- CuNb$_{9}$ in R-3m: DFT (PBEsol) calculated E$_{gap}$ 0.00 eV
- AlF$_{6}$RbSr in F-43m: hybrid DFT (HSE06) calculated E$_{gap}$ 9.01 eV
- Sr3SiH2 in Pnma: DFT (r2SCAN) calculated E$_{gap}$ 0.71 eV
- BaSrTiGeO6 in F-43m: hybrid DFT (HSE06) calculated E$_{gap}$ 4.31 eV
- silver(II,III) oxide in Fm-3m: DFT (PBE) calculated E$_{gap}$ 0.00 eV
- Cs2AgGaBr6 in P4/mmm: DD-r²SCANH with spin-orbit coupling calculated E$_{gap}$ 1.55 eV
- Ba$_{2}$O$_{6}$SnZr in Fm-3m: HSEsol calculated E$_{gap}$ 6.18 eV [measured: BaZr0.5Sn0.5O3 (alloy, Pm-3m): band gap = 4.2 eV (UV-vis diffuse reflectance at room temperature)]
- Be$_{2}$O$_{3}$Zn in Cmcm: r²SCANh calculated E$_{gap}$ 5.02 eV
- CdNaPb in P-62m: DFT (r2SCAN) calculated E$_{gap}$ 0.00 eV
- GeLiNaO$_{3}$ in P2$_{1}$: DFT (r2SCAN) calculated E$_{gap}$ 4.13 eV
- Ga$_{3}$RbS$_{5}$ in P2$_{1}$: DFT (r2SCAN) calculated E$_{gap}$ 2.23 eV
- LiMo3S3 in P63/m: DFT (r2SCAN) calculated E$_{gap}$ 0.00 eV
- Na2BC3N3 in P-62m: DFT (r2SCAN) calculated E$_{gap}$ 1.53 eV
- Hg4SF2 in Pnn2: hybrid DFT (HSE06) calculated E$_{gap}$ 2.02 eV
- Ge$_{5}$La$_{3}$Pt$_{2}$ in Cmcm: DFT (r2SCAN) calculated E$_{gap}$ 0.00 eV
- MgO$_{6}$Si$_{2}$Zn in C2/c: hybrid DFT (HSE06) calculated E$_{gap}$ 6.01 eV
- AgPbF6 in P42/m: hybrid DFT (HSE06) calculated E$_{gap}$ 2.13 eV
- Cd2P2Se6 in R-3, start: r²SCAN: GW (G₀W₀@r²SCAN) calculated E$_{gap}$ 2.39 eV [measured: band gap = 2.28 eV (rhombohedral)]
- Bi$_{2}$CaS$_{4}$ in R-3m: hybrid DFT (HSE06) calculated E$_{gap}$ 2.04 eV
- KAlS2 in P212121: DFT (r2SCAN) calculated E$_{gap}$ 4.06 eV
- C$_{2}$Li$_{2}$O$_{6}$Pd in P-1: hybrid DFT (HSE06) calculated E$_{gap}$ 3.86 eV
- Hg$_{3}$Rh$_{8}$Sn$_{3}$Zn$_{2}$ in Pm-3m: DFT (r2SCAN) calculated E$_{gap}$ 0.00 eV
- Tl2HgSb2Te5 in P3m1: hybrid DFT (HSE06) calculated E$_{gap}$ 0.57 eV
- Th3NbSn2Ge3 in P63/mcm: DFT (r2SCAN) calculated E$_{gap}$ 0.00 eV
- CaO$_{5}$SrY$_{2}$ in Cmcm: DFT (PBE) calculated E$_{gap}$ 3.52 eV
- Mg$_{3}$SnTe$_{4}$ in P-3m1: hybrid DFT (HSE06) calculated E$_{gap}$ 0.87 eV
- Fe5Co2P in I4/mmm: DFT (r2SCAN) calculated E$_{gap}$ 0.00 eV
- Ag$_{2}$GeTe$_{3}$ in Cmc2$_{1}$: hybrid DFT (HSE06) calculated E$_{gap}$ 0.70 eV [measured: Ag2GeTe3 (phase not stated): band gap = 0.25 eV (thermal gap, transport)]
- Bi$_{2}$SnTe$_{4}$ in R-3m: hybrid DFT (HSE06) calculated E$_{gap}$ 0.83 eV
- potassium tetrachloropalladate(II) in P4/mmm: DD-r²SCANH with spin-orbit coupling calculated E$_{gap}$ 5.11 eV [measured: optical gap = 1.83 eV (single crystal, 8 K, optical absorption)]
- Fe$_{2}$N$_{3}$Sr in Cc: DFT (r2SCAN) calculated E$_{gap}$ 0.00 eV
- lithium cyanate in R3m: r²SCAN+rVV10 calculated E$_{gap}$ 5.28 eV